First-principles data

BiNiO3 [P21/m]
functional: r2SCAN+U
highest spin moment in any atom-centred sphere: 1.65 Bohr magnetons
mean spin splitting ⟨ΔE_s⟩ of the filled bands (topmost 1 eV): 0.034 eV
average spin splitting in the lowest 1 eV of unoccupied states: 0.027 eV
energy of the most stable non-altermagnetic spin configuration with respect to the most stable altermagnetic one: 10 meV per magnetic atom
lab value: BiNiO3 (P-1): ordered moment 1.76 μB (for Ni, 5 K, neutron powder diffraction)

TiNbPd₆ [P4/mmm, #123]
functional: DFT-r2SCAN
highest spin moment in any atom-centred sphere: 0.61 Bohr magnetons

CuOsBr₆ [C2/m, #12]
functional: r2SCAN+U+rVV10
highest spin moment in any atom-centred sphere: 1.13 Bohr magnetons

TiMnPt₁₄ [P4/mmm, #123]
functional: DFT-r2SCAN
highest spin moment in any atom-centred sphere: 4.03 Bohr magnetons

CrAgAl₂ [P4/mmm, #123]
functional: DFT-r2SCAN
highest spin moment in any atom-centred sphere: 2.48 Bohr magnetons

Tl₃Pb₂USe₆ [C2/m, #12]
functional: r2SCAN+rVV10
highest spin moment in any atom-centred sphere: 1.39 Bohr magnetons

Zr2Fe3Al [P63/mmc]
functional: DFT-r2SCAN
highest spin moment in any atom-centred sphere: 2.33 Bohr magnetons
energy of the most stable non-altermagnetic spin configuration with respect to the most stable altermagnetic one: -302 meV per magnetic atom

Y2MnPt4Ga3 [P-4m2]
functional: DFT-r2SCAN
highest spin moment in any atom-centred sphere: 3.91 Bohr magnetons

Sr2MnIr3Ge4 [P-4m2]
functional: DFT-r2SCAN
highest spin moment in any atom-centred sphere: 3.61 Bohr magnetons

Hf₂Co₁₂B₇ [P-6, #174]
functional: DFT-r2SCAN
highest spin moment in any atom-centred sphere: 0.91 Bohr magnetons

La2CoNi3 [R-3m]
functional: DFT-r2SCAN
highest spin moment in any atom-centred sphere: 1.27 Bohr magnetons

RbCeHgTe₃ [Cmcm, #63]
functional: r2SCAN+rVV10
highest spin moment in any atom-centred sphere: 1.05 Bohr magnetons
energy of the most stable non-altermagnetic spin configuration with respect to the most stable altermagnetic one: -1.2 meV per magnetic atom

UAl3C3 [P63/mmc]
functional: DFT-r2SCAN
highest spin moment in any atom-centred sphere: 1.93 Bohr magnetons
mean spin splitting ⟨ΔE_s⟩ of the filled bands (topmost 1 eV): 0.002 eV
average spin splitting in the lowest 1 eV of unoccupied states: 0.002 eV
largest transport spin polarization: 0.0 %
energy of the most stable non-altermagnetic spin configuration with respect to the most stable altermagnetic one: 0.0 meV per magnetic atom

Nb3VS8 [R-3m]
functional: r2SCAN+rVV10
highest spin moment in any atom-centred sphere: 1.55 Bohr magnetons

ScCoSb [F-43m, #216]
functional: DFT-r2SCAN
highest spin moment in any atom-centred sphere: 0.92 Bohr magnetons

FeGa₂Se₂S₂ [C2, #5]
functional: DFT-r2SCAN
highest spin moment in any atom-centred sphere: 3.29 Bohr magnetons